DFT results

compound & space group & system & observed & functional & result \\
\hline
zinc-blende gallium arsenide(110) & - & film thickness 8.0 Å & bulk GaAs (F-43m): band gap 1.42 eV (298 K, direct) & HSE06@PBE & calculated minimum vertical band gap 1.958 eV \\
TaMoO4(001) & P2_1/c & film thickness 5.0 Å & - & GGA-PBEsol & workfunction 5.28 eV \\
Sc2Ga4YAlN8 & I-4m2 & - & - & GGA-PBE & electron effective mass m* 0.25 m_0 \\
InGaAl2N4 & Cm & neutral missing Ga atom (v(Ga)) (site 2 of 2), 32-atom simulation cell & - & GGA-PBEsol & net magnetic moment of the simulation cell (spin only) 3 μ_B; maximum local spin moment 0.495 μ_B \\
AgInSeS & I212121 & - & - & GGA-PBE & average volume per atom 27.0 Å³/atom \\
4H-tin disulfide & - & atomically thin sheet, 2 ML & bulk SnS2 (4-layer polytype, P63mc): band gap 2.22 eV (optical absorption) & DFT-LDA & calculated electronic band gap 1.27 eV \\
rhombohedral graphite (C) & R-3m & sheet, 3 layers & - & r2SCAN+rVV10 & cleaving energy 0.41 J/m² \\
RuFe2Ni & P4/mmm & (110) surface, 6.3 Å film & - & GGA-PBE & total magnetic moment per atom 1.49 Bohr magnetons per atom \\